DFT results

DFT-r2SCAN predicts that Li6PS5I in Cc has an electron effective mass along [010] of 0.45 m0 and an effective mass of electrons in the plane perpendicular to that direction of 0.46 m0. DFT-r2SCAN predicts that CdO in Pm-3n has a calculated E_gap of 0.59 eV. When CdO (Fm-3m) is measured, the optical gap is 2.5 eV (direct). DFT-HSE06 gives ordered InSb0.25As0.75 in P-43m a calculated E_gap of 0.21 eV. DFT-r2SCAN gives Zr3IrZn2 in P-3m1 a worst-axis resistivity scaling figure of merit ρ0 × λ of 18.6 ×10⁻¹⁶ Ω m². DFT-r2SCAN gives CaAl12Si4O27 in P-3 an electron DOS effective mass of 0.46 m0, a 300 K effective density of conduction-band states NC of 7.8e+18 per cm³, an energy difference between the first and second conduction bands of 0.66 eV, a hole effective mass mh* of 8.4 m0, a hole DOS mass mdh of 18 m0 and an effective DOS Nv (T = 300 K) of 1.9e+21 per cm³. DFT-r2SCAN predicts that Ti3CoAu in Cmcm has an occupation n_3d per Ti atom of 2.9, an occupied Ti 3d band centre relative to EF of -1.77 eV, an occupation n_3d per Co atom of 7.8, an occupied Co 3d band centre relative to EF of -2.78 eV, an occupation n_5d per Au atom of 9.5 and an occupied Au 5d band centre relative to EF of -5.32 eV. DFT-r2SCAN predicts that ordered Zr2Se2.5S0.5 in C2/m has a C_abs/V of a small sphere in water (400–700 nm) of 21 μm²/μm³ and a C_abs/V of a small sphere in water (700–1350 nm) of 3.8 μm²/μm³. DFT-r2SCAN gives Zr4Cu3Ga in Pmm2 a Bader partial charge averaged over Zr sites of 1.25 e, a Bader partial charge averaged over Cu sites of -1.26 e and a Bader partial charge averaged over Ga sites of -1.23 e. DFT-r2SCAN predicts that LuFe4Al8 in I4/mmm has a mean atomic volume of 14.4 Å^3/atom. Experimentally, it has a volume of 14.77 Å³/atom (diffraction). DFT-r2SCAN gives TiNbZn2 in P4/mmm a reflectance at 450 nm of 51 %, a reflectance at 550 nm of 51 %, a reflectance at 633 nm of 49 % and a reflectance at 650 nm of 49 %. r2SCAN+U predicts that CsNpNbO6 in Imma has an occupation n_4d per Nb atom of 2.4, a centre of gravity of the occupied Nb 4d states with respect to the top of the valence band of -3.55 eV, an occupation n_2p per O atom of 4.7 and a centre of gravity of the occupied O 2p states with respect to the top of the valence band of -2.11 eV. DFT-r2SCAN predicts that Ga2Al2Sn in P4/mbm has a size of the Al NMR quadrupolar coupling CQ of 3.19 MHz, a highest-frequency Al NQR line of 0.915 MHz, a principal component of the electric field gradient at the tin site of -10.9 ×10²¹ V/m² and a Sn-site field-gradient asymmetry parameter of 0.00.